Computed values

According to LDA, AlCu2Sr2 (R-3m) (-1.2% biaxial strain parallel to (0001)) has a calculated E_gap of 0.00 eV.
At the HSE06 level, CrI6Mn2 (C2/m) shows a calculated E_gap of 1.65 eV.
According to LDA, Ba2MgO6Se (Fm-3m) has a calculated E_gap of 0.80 eV.
According to HSE06, Ag5MgSr (I-4m2) (+1% biaxial (001) strain at constant perpendicular cell length) has a calculated E_gap of 0.00 eV.
At the GW (G0W0@HSE06) level, AsBGaP (Pmm2) shows a calculated E_gap of 1.14 eV.
At the LDA level, Cu4Sb5Y2 (I4/mmm) shows a calculated E_gap of 0.00 eV.
According to HISS+SOC, Nb2SSeTe2 (P3m1) (+1% biaxial strain parallel to (0001)) has a calculated E_gap of 0.00 eV.
At the r2SCAN level, Al5Cu4Mn (P4/mmm) shows a calculated E_gap of 0.00 eV.
At the HSE06 level, tetrataenite (FeNi) ([001], [110] shear strain component = +6.75%) shows a calculated E_gap of 0.00 eV.
According to r2SCAN, KNb2O6Y (I-42m) (lattice parameters set to KLaNb2O6 values) has a calculated E_gap of 0.00 eV.
At the HSE06 level, VMo2Si3C6 (P3m1) shows a calculated E_gap of 0.00 eV.
According to HSE06, BaGe2O6Pb (Fm-3m) has a calculated E_gap of 0.88 eV.
At the r2SCAN level, ordered MoSe1.5Te0.5 (P-1) (P-1 atomic arrangement with 41% mixed pairs) shows a calculated E_gap of 0.00 eV. As measured, MoSe1.5Te0.5 (alloy, P63/mmc) has an optical gap of 1.42 eV (1 layer, photoluminescence peak).
At the r2SCAN+D3(BJ) level, TiSe2 (titanium diselenide) (P6_3mc) (+1.6% biaxial strain parallel to (0001)) shows a calculated E_gap of 0.00 eV. Experiment gives unstrained TiSe2 (1T, normal state (1x1x1), P-3m1) a band gap of 0.07 eV (300 K, earlier equilibrium experiments).
At the LDA level, CoPdZn6 (P4/mmm) (under 20 GPa pressure) shows a calculated E_gap of 0.00 eV.
According to WC, Au4Cu2Li3 (C2/m) has a calculated E_gap of 0.00 eV.
According to HSE06, Al2IrSr2 (C2/m) has a calculated E_gap of 0.00 eV.
At the HSE06 level, CaNbVO6 (Cm) (+4.5% shear strain between [010] and [100]) shows a calculated E_gap of 4.03 eV.
According to HISS, CaGeNi2Si (P4/nmm) (lattice parameters set to CaPt2GeSi values) has a calculated E_gap of 0.00 eV.
According to TM, Co3Cu5Pt4 (P3m1) (lattice parameters set to Co3Ag4Cu5 values) has a calculated E_gap of 0.00 eV.
At the TASK level, Mo3S2Se2Te2 (Cm) (under 1.5 GPa pressure) shows a calculated E_gap of 0.87 eV.
According to rVV10, Ti3Al (trititanium aluminide) (P6_3/mmc) has a calculated E_gap of 0.00 eV. In the lab, it shows a band gap of 0 eV (metallic, no gap).
At the HSE06 level, AgCu5Ni2 (C2/m) (+1% biaxial strain parallel to (010)) shows a calculated E_gap of 0.00 eV.
According to N12, Hg7MgS4Se4 (P3m1) (+1.2% biaxial strain parallel to (11-20)) has a calculated E_gap of 0.00 eV.